Computed values

## ε-Cu3Sn [#59], +1.6% biaxial strain in the (001) plane
r²SCAN+SOC results
electronic density of states near the Fermi level (within about 0.2 eV): 0.247 states/eV per atom
strain energy: 3.191 meV per atom
mean biaxial stress (tension positive): 2.099 GPa

## trigonal RbCu3Se2 [#164]
PBEsol results
static refractive index n(0) averaged over directions: 2.453

## AlB2-type calcium disilicide
r2SCAN results
a-axis lattice constant: 4.038 Å
c lattice constant: 4.315 Å
ρ_calc: 2.623 g/cm^3
avg. NN distance rNN: 2.613 Å
minimum first-shell coordination distance d_min of Si: 2.331 Å
maximum distance from Si to its first-shell neighbors: 2.331 Å
measured: CaSi2 (hexagonal, R-3m): density 2.456 g/cm³

## orthorhombic antimony triselenide, -3% biaxial strain in the (100) plane
r²SCAN+D3(BJ) results
mean atomic volume: 27 A^3/atom
measured: unstrained Sb2Se3 (Pnma): volume 26.92 Å³/atom (diffraction)